DFT results

## Ti2CS MAX phase
PBE+D3 results
isotropic modulus of rigidity: 147 GPa
polycrystalline Young's modulus E: 352 GPa
isotropic Poisson's ratio: 0.200
elastic stiffness constant C11: 356 GPa
elastic stiffness constant C12: 104 GPa
elastic stiffness constant C13: 115 GPa
experimental value: shear modulus 128 GPa (hexagonal MAX phase, polycrystal, 298 K, sound velocities), Young's modulus 316 GPa (polycrystal), Poisson's ratio 0.16 (211 MAX phase)

## thiospinel zinc thiochromite
BEEF-vdW results
isotropic modulus of rigidity: 41.1 GPa
polycrystalline Young's modulus E: 106 GPa
isotropic Poisson's ratio: 0.287
elastic stiffness constant C11: 125 GPa
elastic stiffness constant C12: 61.5 GPa
elastic stiffness constant C13: 61.5 GPa

## rock-salt SrO in Fm-3m
vdW-DF3-opt2 results
isotropic modulus of rigidity: 59.8 GPa
polycrystalline Young's modulus E: 148 GPa
isotropic Poisson's ratio: 0.234
elastic stiffness constant C11: 186 GPa
elastic stiffness constant C12: 46.1 GPa
elastic stiffness constant C13: 46.1 GPa
experimental value: shear modulus 58.7 GPa, Young's modulus 143 GPa (cubic, polycrystal, 293 K, isotropic average from single-crystal data), Poisson's ratio 0.212 (300 K, Hill average of single-crystal elastic constants), C11 172.6 GPa (single crystal, 200 K), C12 45 GPa (ultrasonic pulse-echo)

## KI in Fm-3m
r²SCAN0 results
isotropic modulus of rigidity: 6.62 GPa
polycrystalline Young's modulus E: 16.8 GPa
isotropic Poisson's ratio: 0.271
elastic stiffness constant C11: 29.9 GPa
elastic stiffness constant C12: 3.4 GPa
elastic stiffness constant C13: 3.4 GPa
experimental value: shear modulus 6.2 GPa (cubic), Young's modulus 14 GPa, Poisson's ratio 0.29 (NaCl structure, polycrystal, 298 K, Voigt-Reuss-Hill average of single-crystal constants, from single-crystal elastic constants), C11 27.1 GPa (cubic, single crystal, 300 K), C12 4.3 GPa (adiabatic)